- AlBN2 (No. 156): RPBE formation energy -0.78 eV per atom
- AuSbSn8 (No. 21): r²SCAN (remark: doubtful: it includes the strain energy of another functional's geometry) formation energy 0.12 eV per atom
- LuPtNiSi2 (I4mm): GGA-PBEsol formation energy -0.87 eV per atom
- In3Al3P4As2 (Cm): GGA-PBEsol (remark: doubtful: it includes the strain energy of another functional's geometry) formation energy -0.32 eV per atom
- ordered Cd0.5Zn0.5Se0.5Te0.5 (No. 160): GGA-PBE formation energy -0.56 eV per atom
- MgZnO2 (P3m1): GGA-PBEsol formation energy -2.07 eV per atom
- ErGe2Ni (No. 71): GGA-PBE formation energy -0.69 eV per atom
- CaF2 (No. 225): GGA-PBEsol formation energy -3.96 eV per atom; vs expt.: formation enthalpy = -1228 kJ/mol (298 K)
- Ba2Sb (No. 62): GGA-PBE formation energy -0.81 eV per atom
- Ba4CrRe2O12 (R-3m): PBE+U formation energy -2.74 eV per atom
- ordered W0.375Mo0.625N (No. 6): PET-OMat-S (machine-learned potential) formation energy -0.40 eV per atom
- spinel Ge3N4: PET-OMat-S (machine-learned potential) formation energy 0.00 eV per atom; vs expt.: Ge3N4 (phase not stated): formation enthalpy = -15.7 kcal/mol (298 K)
- AsBiCl12K4 (No. 166): GGA-PBEsol formation energy -1.30 eV per atom
- Al2PAs (Cm): PBE+D4 formation energy -0.51 eV per atom
- Co3GaSnS2 (R-3m): PET-OMat-S (machine-learned potential) formation energy -0.37 eV per atom
- PtSe4Zr, two-dimensional structure: GGA-PBEsol formation energy -0.75 eV per atom
- S2Ti3 (No. 155): GGA-PBE formation energy -0.95 eV per atom
- Al2N4ScY (No. 8): DFT-LDA formation energy -1.75 eV per atom
- F4InNa (No. 166): MS2 (remark: doubtful: it includes the strain energy of another functional's geometry) formation energy -2.53 eV per atom
- Bi2O7Pb2 (No. 227): r²SCAN formation energy -1.07 eV per atom
- β-GaHO2: GGA-PBEsol formation energy -1.65 eV per atom; vs expt.: GaHO2 (Pnma): formation enthalpy = -705.1 kJ/mol, or -1.827 eV/atom (powder, from solubility measurements and heat-capacity entropy)
- ordered Ge0.875Sn0.125 (No. 156): GGA-PBE formation energy 0.04 eV per atom
- YAlO3 (Imma): GGA-PBEsol (remark: doubtful: it includes the strain energy of another functional's geometry) formation energy -3.47 eV per atom; vs expt.: YAlO3 (perovskite, Pnma): formation enthalpy = -1813.4 kJ/mol (298 K)
- O3SiZn (No. 155): GGA-PBE (remark: doubtful: it includes the strain energy of another functional's geometry) formation energy -2.00 eV per atom; vs expt.: O3SiZn (phase not stated): formation enthalpy = -2.555 eV/atom (298 K)